Computed values

Cu₂Ni₂O₅ (space group Pna2₁, #33) by r2SCAN+U → calculated band gap 0.74 eV
CaN₂ (space group Cmcm, #63) by r2SCAN → magnetic moment per atom 0.00 Bohr magnetons per atom
SnMoN (space group P-3) by r2SCAN+rVV10 → E_f -0.25 eV/atom
Cs₂BaTiSe₅ (space group P2₁, #4) by rev-vdW-DF2 → average volume per atom 31.6 Å³/atom
Na4WO5 (space group P-1) by r2SCAN → G-modulus 48 GPa, Young modulus 117 GPa
ZrMn₂Ir₃(0001) (space group P3̄m1, #164) by r2SCAN → E_vac − EF 4.02 eV
CaCO₃ (space group P2₁/c, #14) by r2SCAN → average volume per atom 9.8 Å³/atom [measured: CaCO3 (R-3c): volume = 12.25 Å³/atom (295 K, diffraction)]
Ti₆N (space group R3̄, #148) by r2SCAN → magnetic moment per atom 0.00 Bohr magnetons per atom